{"formula": "InLuGe2O7", "sg": "C2/m", "case": "on the lattice of InScGe2O7", "xc": "HSE06", "remark": "doubtful: a control may not isolate what it is meant to, or may not be quite as described", "theoretical band gap [eV]": 4.79}
{"formula": "2H beta-CuCNS", "case": "uniaxially strained by -4.5% along [11-20], zero transverse strain", "experiment": "unstrained CuCNS (P63mc): band gap 3.6 eV", "xc": "GLLB-SC", "theoretical band gap [eV]": 3.60}
{"formula": "InGa3Al2As2Sb4", "sg": "P1", "case": "+1% uniaxial strain along [010]", "xc": "HSE12", "theoretical band gap [eV]": 1.17}
{"formula": "ordered Cd0.25Hg0.75S", "sg": "P-43m", "case": "+3% (110) biaxial strain", "xc": "r²SCANh", "theoretical band gap [eV]": 0.53}
{"formula": "ZnSnSSe", "sg": "P63mc", "case": "+0.5% biaxial strain in the (0001) plane", "xc": "GLLB-SC", "theoretical band gap [eV]": 1.58}
{"formula": "SiMnSe4", "sg": "C2/m", "case": "(100) plane strained biaxially by +1%, remaining dimensions unchanged", "xc": "optB86b-vdW", "theoretical band gap [eV]": 0.00}
{"formula": "CaSn2Te3 (calcium tin telluride)", "sg": "P-3m1", "xc": "B3LYP", "theoretical band gap [eV]": 1.60}
{"formula": "CdAs2S4", "sg": "R-3m", "xc": "SCAN0", "theoretical band gap [eV]": 2.16}
{"formula": "pseudobrookite magnesium dititanate", "case": "+1.6% (010) biaxial strain", "experiment": "unstrained MgTi2O5 (pseudobrookite, Cmcm): band gap 3.4 eV", "xc": "GFN1-xTB (tight binding)", "theoretical band gap [eV]": 1.83}
{"formula": "intermetallic LaZr2Ir2", "sg": "I4/mmm", "xc": "PBEsol", "theoretical band gap [eV]": 0.00}
{"formula": "Na2SiSe3", "sg": "Cmc21", "case": "(001) plane strained biaxially by +1%, remaining dimensions unchanged", "xc": "M08-HX", "theoretical band gap [eV]": 5.00}
{"formula": "intermetallic RuTi4Al5", "sg": "P4/mmm", "xc": "PBEsol", "theoretical band gap [eV]": 0.00}
{"formula": "MoPt3Se8 (molybdenum platinum selenide)", "sg": "C2/m", "xc": "HSE06", "theoretical band gap [eV]": 0.00}
{"formula": "Hg3Be2S5 (mercury beryllium sulfide)", "sg": "R3m", "xc": "HSE06", "theoretical band gap [eV]": 1.13}
{"formula": "Ti4N2O5", "sg": "I4cm", "xc": "r²SCAN+D3(BJ)-ATM", "theoretical band gap [eV]": 1.78}
{"formula": "YVOSe2", "sg": "C2/m", "case": "ISPIN = 1", "xc": "PBEsol", "theoretical band gap [eV]": 0.00}
{"formula": "C16F8I2", "sg": "P21/c", "case": "at 8 GPa", "xc": "DD-r²SCANH", "theoretical band gap [eV]": 3.28}
{"formula": "Ir2Pt7", "sg": "P-31m", "xc": "PBEsol", "theoretical band gap [eV]": 0.00}
{"formula": "Ga3In4As4Sb3", "sg": "R3m", "xc": "r²SCAN", "remark": "doubtful: the gap is so narrow that the bands may be crossed or inverted", "theoretical band gap [eV]": 0.09}
{"formula": "intermetallic CdIr2Ga2", "sg": "P4/mbm", "case": "at the lattice parameters of MgIr2Ga2", "xc": "optB88-vdW", "theoretical band gap [eV]": 0.00}
{"formula": "Ba2Pt2Pd2P3 (barium platinum palladium phosphide)", "sg": "I-4m2", "case": "at the lattice parameters of Ca2Pt2Pd2P3", "xc": "HSE12s", "theoretical band gap [eV]": 0.00}
{"formula": "InSb", "sg": "P63/mmc", "experiment": "InSb (zincblende, F-43m): band gap 0.18 eV (298 K)", "xc": "HSE12s", "theoretical band gap [eV]": 0.00}
{"formula": "C4H12F4O2Se2Sn2", "sg": "P-1", "case": "at 2 GPa", "xc": "HSE06+D3(BJ)", "theoretical band gap [eV]": 4.63}
{"formula": "Ga2Al3B3P8", "sg": "P-6m2", "xc": "HSE06+D3(BJ)", "theoretical band gap [eV]": 0.00}